Simulation summary

According to PET-OMat-S (machine-learned potential), tetragonal Li₂MnSiSe₄ (space group I-42m, #121) ((001)-plane biaxial strain: +1.5%) has a mean atomic volume of 24 Å3/atom. According to MACE-MPA-0 (machine-learned potential), tetragonal Hg₂Pb₃S₄Se (space group I-4m2, #119) has a mean atomic volume of 33 Å3/atom. According to hybrid DFT (HSE06), Mg2RuH6 (space group Fm-3m) (at 6 GPa) has a mean atomic volume of 7 Å3/atom. At the DFT (r2SCAN) level, SrNiPdSn2 (space group P4/nmm) shows a mean atomic volume of 22 Å3/atom. According to DFT (PBEsol), orthorhombic V₃CP (space group Cmcm, #63) ((001)-plane biaxial strain: -0.5%) has a mean atomic volume of 11 Å3/atom. According to MACE-MPA-0+D3(BJ) (machine-learned potential), orthorhombic SeO₂ (space group Pmc2₁, #26) ((100)-plane biaxial strain: -0.75%) has a mean atomic volume of 15 Å3/atom. As measured, unstrained SeO2 (P42/mbc) has a volume of 14.75 Å³/atom (286 K, diffraction). At the DFT (PBEsol) level, tetragonal AuCu₂GaS₄ (gold copper gallium sulfide) (space group I-42m, #121) ((001)-plane biaxial strain: -1%) shows a mean atomic volume of 19 Å3/atom. According to DFT (r2SCAN), hexagonal NiCrSb₂ (nickel chromium antimonide) (space group P6₃/mmc, #194) (remark: not the ground state) has a mean atomic volume of 20 Å3/atom. At the DFT (PBEsol) level, Y2IrZn (space group P4/mmm) shows a mean atomic volume of 21 Å3/atom. According to DFT (PBEsol), tetragonal ordered CaHf₀.₅Ti₀.₅O₃ (space group I4/m, #87) (+1.6% [100] uniaxial strain) has a mean atomic volume of 12 Å3/atom. According to DFT (PBEsol), orthorhombic CaVCrB₆ (calcium vanadium chromium boride) (space group Imm2, #44) ((001)-plane biaxial strain: +1.6%) has a mean atomic volume of 9 Å3/atom. At the AM05 level, orthorhombic LiTaO₃ (lithium tantalum oxide) (space group Cmmm, #65) shows a mean atomic volume of 13 Å3/atom. When LiTaO3 (R3c) is measured, the volume is 10.56 Å³/atom (diffraction). At the hybrid DFT (HSE06) level, Heusler TiCo2Al (space group Fm-3m) (remark: doubtful) shows a mean atomic volume of 12 Å3/atom. At the N12 level, cubic KB₆ (potassium boride) (space group Pm-3m, #221) shows a mean atomic volume of 11 Å3/atom. At the DFT (PBEsol) level, monoclinic Ti₂Al₂C₃ (titanium aluminum carbide) (space group C2/m, #12) shows a mean atomic volume of 11 Å3/atom. According to PET-MAD-S 1.6 (machine-learned potential), FrKAgAuTe2 (space group P3m1) has a mean atomic volume of 35 Å3/atom. At the DFT (PBEsol) level, dhcp Al (space group P63/mmc) shows a mean atomic volume of 16 Å3/atom. As measured, Al (Fm-3m) has a volume of 16.60 Å³/atom (diffraction). At the DFT (PBEsol) level, Ge5S4Se (space group I4/m) shows a mean atomic volume of 20 Å3/atom. According to DFT-LDA, cubic Ni (space group Pm-3n, #223) has a mean atomic volume of 10 Å3/atom. Measurements on Ni (Fm-3m) find a volume of 10.94 Å³/atom (diffraction). According to r2SCAN+D3(BJ), trigonal ordered Ti₀.₂₅Zr₀.₇₅S₀.₂₅Se₁.₇₅ (space group P3m1, #156) ((0001)-plane biaxial strain: +3.6%) has a mean atomic volume of 26 Å3/atom. At the PET-MAD-S 1.6 (machine-learned potential) level, trigonal Ga₂Sc₄N₃P₃ (space group P3m1, #156) shows a mean atomic volume of 18 Å3/atom. According to hybrid DFT (HSE06), tetragonal Y₄RuNi₃ intermetallic (space group I4/mmm, #139) has a mean atomic volume of 19 Å3/atom. At the DFT (r2SCAN) level, tetragonal HfScIr₂ intermetallic (space group P4/mmm, #123) shows a mean atomic volume of 17 Å3/atom. At the hybrid DFT (HSE06) level, elpasolite Cs₂NaInF₆ shows a mean atomic volume of 18 Å3/atom. As measured, Cs2NaInF6 (Fm-3m) has a volume of 17.65 Å³/atom (diffraction). At the MACE-MPA-0 (machine-learned potential) level, Sr3PbTi2O9 (space group P-3m1) shows a mean atomic volume of 13 Å3/atom. According to DFT (PBEsol), Fe2Co4AlGe (space group P4/nmm) has a mean atomic volume of 11 Å3/atom. According to HSE06+D3, trigonal ordered Ga₀.₇₅Al₀.₂₅Te₀.₂₅Se₀.₇₅ (space group P3m1, #156) ((0001)-plane biaxial strain: +1.5%) has a mean atomic volume of 27 Å3/atom. According to r2SCAN+D3(BJ), orthorhombic C₄H₆N₂Te₂Pb (space group Pmmn, #59) (1 GPa) has a mean atomic volume of 16 Å3/atom. According to DFT (PBEsol), rhombohedral BaMgAgGa intermetallic (space group R3m, #160) has a mean atomic volume of 27 Å3/atom. According to MACE-MPA-0 (machine-learned potential), In6CN2 (space group C2/m) has a mean atomic volume of 18 Å3/atom. At the rev-vdW-DF2 level, monoclinic Mg₂CdI₆ (magnesium cadmium iodide) (space group C2/m, #12) shows a mean atomic volume of 35 Å3/atom. According to PET-MAD-S 1.6 (machine-learned potential), cubic Mg₄Hf₄Cu₃AgZn₄ (space group P-43m, #215) has a mean atomic volume of 17 Å3/atom.